Task: estimate the r2SCAN meta-GGA result for WReB₈ in Pmmm.
Answer: atomic volume 8.4 Å3/atom

Task: estimate the a test of r2SCAN+U+rVV10's magnetic order (no splitting calculated) result for ZnMnCl4 in Cmcm.
Answer: HSE06 mean altermagnetic band splitting 0.000 eV

Task: estimate the DFT (PBE) result for Mn5Ir4Pd in P4/mmm.
Answer: density 14.02 g/cm³, formation energy with respect to competing phases 15 meV per atom, cohesive energy of the solid 5.56 eV atom⁻¹ and density of states at the Fermi level 0.49 per eV per atom

Task: estimate the r2SCAN meta-GGA result for Cs3Mn2Fe4As6 in Immm.
Answer: maximum atomic magnetic moment μ_max 3.69 μ_B, magnetisation μ_0M 0.00 T, abs(P(E_F)) 0.0 % and energy of the lowest non-ferromagnetic order relative to the ferromagnetic state -396.7 meV per magnetic atom

Q: What does r2SCAN meta-GGA give for GdPtAu in Pnma?
A: The formation enthalpy is -1.00 eV atom⁻¹.

Q: What does r2SCAN+rVV10 give for K2HgRuCl6 in Fm-3m?
A: The formation enthalpy is -1.29 eV atom⁻¹.

Task: estimate the r2SCAN+U result for LiNiMnO4 in Imma (element: Li).
Answer: average binding energy of interstitial Li 3.37 eV atom⁻¹, V_avg for Li intercalation 3.37 V, volumetric swelling on lithium uptake 2.8 %, number of Li atoms inserted per formula unit 1 and energy above the convex hull of competing phases when fully loaded with lithium 37 meV per atom

Q: What does HSE06 hybrid DFT give for Na₂CdSe₂ in Ibam?
A: The calculated bandgap energy is 2.21 eV.

Q: What does r2SCAN+U give for PrMnGeO₅ in P-1 (remark: 4f moments left out)?
A: The maximum atomic magnetic moment μ_max is 3.31 μ_B, the magnetisation μ_0M is 0.00 T and the energy of the lowest non-ferromagnetic order relative to the ferromagnetic state is -1 meV per magnetic atom.

Q: What does HSEsol give for Cs₂RbI₃ in Immm?
A: The formation enthalpy is -1.67 eV atom⁻¹.

Q: What does r2SCAN meta-GGA give for NiSnF₆ in R-3?
A: The formation enthalpy is -2.55 eV atom⁻¹.

Task: estimate the r2SCAN meta-GGA result for Zr6Rh2Ga in I4/mcm (no spin).
Answer: density 7.66 g/cm³, cohesive energy of the solid 5.87 eV atom⁻¹ and density of states at the Fermi level 0.732 per eV per atom

Task: estimate the PBEsol+DMFT at 600 K result for Mg₂MnO₃ in P2/c (double counting: following, kelvin: 600).
Answer: magnetic-ion contribution to the states at the poorer edge of the DMFT gap (0 if there is no gap or a wide band sets it) 0.0 %

Q: What does r2SCAN+D4 give for MoNICl₂ in P-1?
A: The density is 3.73 g/cm³ and the formation energy with respect to competing phases is 89 meV per atom.

Task: estimate the r2SCAN meta-GGA result for Y₂MnO₄ in Pbam.
Answer: maximum atomic magnetic moment μ_max 4.11 μ_B, magnetisation μ_0M 0.00 T and energy of the lowest non-ferromagnetic order relative to the ferromagnetic state -6 meV per magnetic atom

Q: What does derived from G0W0 with the Bethe-Salpeter equation (from r2SCAN) give for Cs2MgSiSe4 in I-42m?
A: The calculated absolute difference between the optical band gap and 4.4 eV is 0.31 eV.

Experimentally, Co3B (Pnma) has a saturation moment per atom of 0.84 μB (Fe3C type, bulk magnetic measurements).
Q: What does r2SCAN meta-GGA give for Co3B in Pnma?
A: The magnetic moment is 1.06 Bohr magnetons per atom.

Q: What does r2SCAN meta-GGA give for Ag₄NiFe₃O₈ in C2/m?
A: The atomic volume is 12.1 Å3/atom.

Task: estimate the r2SCAN+rVV10 result for KPdF₄ in C2/c.
Answer: atomic volume 14.3 Å3/atom

Experimentally, KN3 (I4/mcm) has a highest zone-centre phonon of 2002 cm⁻¹ (infrared).
Q: What does r2SCAN, harmonic give for potassium azide (KN₃) in P4/mmm?
A: The softest optical mode frequency at the Γ point (r2SCAN, negative for an unstable mode) is 86 cm⁻¹, the frequency of the top phonon branch at Γ at the r2SCAN level, ignoring LO-TO splitting is 2155 cm⁻¹, the r2SCAN frequency of the softest cell-doubling mode (imaginary shown as negative) is -33 cm⁻¹, the largest-magnitude imaginary frequency in the r2SCAN phonon spectrum (shown as negative, 0 if none) is -33 cm⁻¹ and the highest phonon frequency calculated with r2SCAN is 2236 cm⁻¹.

Q: What does r2SCAN meta-GGA give for Ba₂Al₂ZrO₇ in C2/c?
A: The magnetic moment is 0.00 Bohr magnetons per atom.

Q: What does r2SCAN+U give for MgV₂F₆ in P1 (remark: the magnetic order is undecided)?
A: The magnetic moment is 0.33 Bohr magnetons per atom.

Task: estimate the DFT (PBEsol) result for NaMg₂Cd₂P₃ in R-3m.
Answer: magnetic moment 0.00 Bohr magnetons per atom

Measurements on BiBO3 (P21/c) find a volume of 13.07 Å³/atom (diffraction).
Task: estimate the r2SCAN+rVV10 result for bismuth orthoborate (BiBO₃) in R3m.
Answer: atomic volume 11.9 Å3/atom